PET-OMat-S (machine-learned potential) gives cubic YFeTe3 in Pm-3m, no. 221 a mean atomic volume of 27.5 Å³/atom.

DFT-PBEsol predicts that TiWAl10 in P312 (remark: doubtful) has a mean atomic volume of 15.5 Å³/atom.

DFT (r2SCAN) gives trigonal TiTaN2 in P3m1, no. 156 (+2.4% biaxial strain in the (0001) plane) a lattice strain Δd/d0 of the (0001) planes of -2.362 %.

DFT-PBE gives rock-salt HgTe in Fm-3m (started as R-3m) an electronic density of states near the Fermi level (within about 0.2 eV) of 0.609 states/eV per atom, a mean Fermi velocity ⟨vF⟩ of 7.538 10⁵ m/s, a Hill-averaged shear modulus GH of 16.36 GPa, a Hill-averaged Young's modulus of 43.95 GPa, a Poisson's ratio (Hill) of 0.343 and a longitudinal sound speed in the polycrystalline material of 2.716 km/s. In experiments on HgTe (F-43m), the shear modulus is 14.7 GPa, the Young's modulus is 39.4 GPa (290 K, Hill average from single-crystal stiffnesses), the Poisson's ratio is 0.35 (290 K, Hill average from single-crystal stiffnesses) and the longitudinal speed of sound is 2.76 km/s (298 K).

rev-vdW-DF2 predicts that hexagonal CrNbS4 in P-6m2, no. 187 (remark: doubtful) has a calculated energy band gap of 0.00 eV.

DFT (LDA) gives GaAlO3 in R-3 a heat of formation of -2.94 eV atom⁻¹.

SevenNet-l3i5 (machine-learned potential) predicts that VTi2Si6 in Fmmm (remark: without LO-TO splitting) has a highest Γ-point phonon frequency of 375 cm⁻¹.

DFT-PBEsol predicts that Li3N in P6/mmm has a calculated energy band gap of 1.08 eV. When it is measured, the band gap is 2.2 eV (300 K).

rVV10 gives tetragonal Sr2HfSnO6 in P4/mmm, no. 123 a calculated minimum direct band gap of 2.660 eV.

PBE+D3(BJ) predicts that orthorhombic CuGaSTe in I2_12_12_1, no. 24 (remark: doubtful: the gap is so narrow that the bands may be inverted) has a CBM effective mass of 0.05 m₀.

DFT-PBEsol gives monoclinic AuAlMn3O8 in Cm, no. 8 an electronic density of states near the Fermi level (within about 0.4 eV) of 0.326 states/eV per atom, a spin polarization P close to the Fermi level of -15.75 % and a largest atomic spin magnetic moment of 2.713 μB.

DFT-PBE predicts that orthorhombic HfWC in Pnma, no. 62 has a heat of formation of -0.40 eV atom⁻¹.

GW (G0W0@PBE) predicts that tetragonal CaTiO3 in P4mm, no. 99 (on the lattice of PbTiO3) has a calculated energy band gap of 4.38 eV. Experiment gives unstrained CaTiO3 (perovskite, Pnma) a band gap of 3.5 eV (approximate).

PET-OMAD-S (machine-learned potential) predicts that cubic PtBi2 has a longitudinal sound speed in the polycrystalline material of 3.043 km/s, a vt (polycrystal) of 1.427 km/s and an elastic Debye temperature θD of 163.0 K. In the lab, it shows a Debye temperature of 199 K (cubic beta phase, single crystal, calorimetric, relaxation calorimetry).

WC gives monoclinic HfZrTi2O8 in Pm, no. 6 (+1.5% uniaxial strain along [010]) (remark: doubtful) a hole effective mass mh* harmonically averaged over directions of 6.293 m₀.

DFT (r2SCAN) gives orthorhombic TiSiO4 in Pmma, no. 51 a heat of formation of -3.11 eV atom⁻¹.